SrRh2 (Fd-3m): theory against experiment

Debye temperature: calculated: DFT-r2SCAN 275 K; DFT-PBEsol 285.6 K; PET-OMAD-S (machine-learned potential) 282.4 K | expt.: 250 K (cubic Laves phase C15 (MgCu2 type), ceramic, calorimetric, specific heat); 237 K (calorimetric, T³ term of the low-temperature heat capacity)
Density: calculated: DFT-PBE 8.37 g/cm³; DFT-PBEsol 8.79 g/cm³; r²SCAN+rVV10 8.68 g/cm³; DFT-r2SCAN 8.56 g/cm³ | expt.: 8.605 g/cm³ (Cu2Mg type (C15))
Band gap: calculated: DFT-r2SCAN 0.00 eV; DFT (LDA) 0.00 eV; RPBE 0.00 eV; WC 0.00 eV; PW91+SOC 0.00 eV; DFT-PBE 0.00 eV; r²SCAN+SOC 0.00 eV; DFT-HSE06 0.00 eV; MS2 0.00 eV; DFT-PBEsol 0.00 eV; PBEsol+SOC 0.00 eV; revPBE 0.00 eV; r²SCAN+rVV10 0.00 eV | expt.: 0 eV (C15, a metal, no gap)
Lattice constant a: calculated: DFT-r2SCAN 7.691 Å; DFT-PBEsol 7.626 Å | expt.: 7.69 Å (MgCu2 type); 7.695 Å (MgCu2 type, sintered under argon)